Computed values

Q: What does HSE06 hybrid DFT give for Sn3Ge12Si (R3m, #160)?
A: The volume is 24.9 Å³/atom.

Task: estimate the HSE06 hybrid DFT result for Ti2VAu (P4/mmm, #123).
Answer: volume 15.7 Å³/atom

Q: What does SevenNet-0 (machine-learned potential) give for Y4RuNi3 (I4/mmm, #139) ((001) in-plane biaxial strain of +0.75%)?
A: The volume is 19.8 Å³/atom.

Q: What does PET-OMat-S (machine-learned potential) give for Ta3Ir2PdGaAlIn (Pm) (+0.75% uniaxial strain along [001])?
A: The volume is 16.5 Å³/atom.

Task: estimate the PET-OMAD-S (machine-learned potential) result for CuAlTe2 (I-42d) (-1.5% biaxial strain in the (001) plane).
Answer: volume 26.7 Å³/atom

When UNi2Ge2 (I4/mmm) is measured, the volume is 15.96 Å³/atom (diffraction).
Q: What does DFT (PBEsol) give for UNi2Ge2 (I4/mmm, #139)?
A: The volume is 15.4 Å³/atom.

Task: estimate the r2SCAN meta-GGA result for Li14P2N6O3 (P-3, #147) ((0001) in-plane biaxial strain of +1.2%).
Answer: volume 8.9 Å³/atom

Q: What does r2SCAN meta-GGA give for Cu2ZnGeTe3Se (Cm, #8) (P1 chemical order, 50% hetero-pairs)?
A: The volume is 25.8 Å³/atom.

Experiment gives unstrained Zn2GeO4 (R-3) a volume of 13.41 Å³/atom (diffraction).
Q: What does r2SCAN meta-GGA give for phenacite-type Zn2GeO4 (uniaxially strained by -1% along [0001])?
A: The volume is 13.2 Å³/atom.

Measurements on RbAg3S2 (C2/m) find a volume of 23.08 Å³/atom (diffraction).
Task: estimate the SevenNet-0+D3(BJ) (machine-learned potential) result for RbAg3S2 (C2/m, #12).
Answer: volume 22.4 Å³/atom

Task: estimate the DFT (PBEsol) result for Tl2MoBr5I (I4mm, #107).
Answer: volume 31.0 Å³/atom

Q: What does r2SCAN meta-GGA give for Co2Al2Pb (P-3m1, #164)?
A: The volume is 15.4 Å³/atom.

Q: What does MACE-MPA-0 (machine-learned potential) give for CsSbN2 (Fd-3m, #227) (pressurized to 1 GPa)?
A: The volume is 22.4 Å³/atom.

Q: What does DFT (PBEsol) give for In4NPSb2 (R3m, #160) ((0001) in-plane biaxial strain of +1.5%)?
A: The volume is 27.5 Å³/atom.

Q: What does r2SCAN meta-GGA give for Sc2Au4Cd3 (P-3m1)?
A: The volume is 19.2 Å³/atom.

Q: What does r2SCAN+D3(BJ) give for C16H11IO (P1, #1) (pressurized to 1 GPa)?
A: The volume is 10.0 Å³/atom.

Task: estimate the PET-OMAD-S (machine-learned potential) result for In5AlB2N8 (P3m1, #156) (pressurized to 3 GPa).
Answer: volume 12.2 Å³/atom

Q: What does r2SCAN meta-GGA give for VTl2F4 (I4/mmm, #139)?
A: The volume is 17.1 Å³/atom.

Measurements on unstrained Ta2Co (I4/mcm) find a volume of 15.49 Å³/atom (diffraction).
Q: What does EAM (force field) give for Ta2Co (I4/mcm, #140) ((110) in-plane biaxial strain of +1%)?
A: The volume is 15.9 Å³/atom.

Task: estimate the DFT-LDA result for Ni3Al (Cmmm).
Answer: volume 10.6 Å³/atom

Q: What does DFT (PBEsol) give for Co4AgRu5 (P4/mmm, #123) (uniaxially strained by -1% along [100])?
A: The volume is 12.4 Å³/atom.

Task: estimate the HSE06 hybrid DFT result for Ca4Ni4Si3Ge (R3) (+1.5% biaxial strain in the (0001) plane).
Answer: volume 19.5 Å³/atom

Q: What does PET-MAD-S 1.6 (machine-learned potential) give for Hf2ZrTi3Sn3 (Amm2, #38)?
A: The volume is 20.7 Å³/atom.

Q: What does HSE06 hybrid DFT give for CaAg2GeS4 (I-42m, #121) (uniaxially strained by -0.5% along [001])?
A: The volume is 21.9 Å³/atom.

Task: estimate the PET-OMat-S (machine-learned potential) result for Heusler Co2FeSi (uniaxially strained by +1.5% along [111]).
Answer: volume 11.2 Å³/atom

Task: estimate the DFT (PBEsol) result for Sr2W2N5 (C2/m, #12).
Answer: volume 15.4 Å³/atom

Q: What does r2SCAN meta-GGA give for ScHf5 (Cm) (at 1 GPa)?
A: The volume is 22.2 Å³/atom.

Task: estimate the DFT-LDA result for Ba2TlPCl2 (P-6m2, #187).
Answer: volume 31.8 Å³/atom

Task: estimate the DFT (PBEsol) result for Ba4SbTe2I (F222, #22) (remark: doubtful: it relaxed to a cell whose proportions differ from the given one's by over 8%).
Answer: volume 42.2 Å³/atom

Measurements on C5FeO5 (C2/c) find a volume of 16.01 Å³/atom (diffraction).
Task: estimate the rVV10 result for C5FeO5 (C2/c, #15).
Answer: volume 15.2 Å³/atom

Q: What does r2SCAN meta-GGA give for Ni5PdIn2 (I4/mmm, #139)?
A: The volume is 13.3 Å³/atom.

Q: What does r2SCAN meta-GGA give for SrPbCu4O6 (C2/m, #12) (uniaxially strained by -1.5% along [100])?
A: The volume is 13.4 Å³/atom.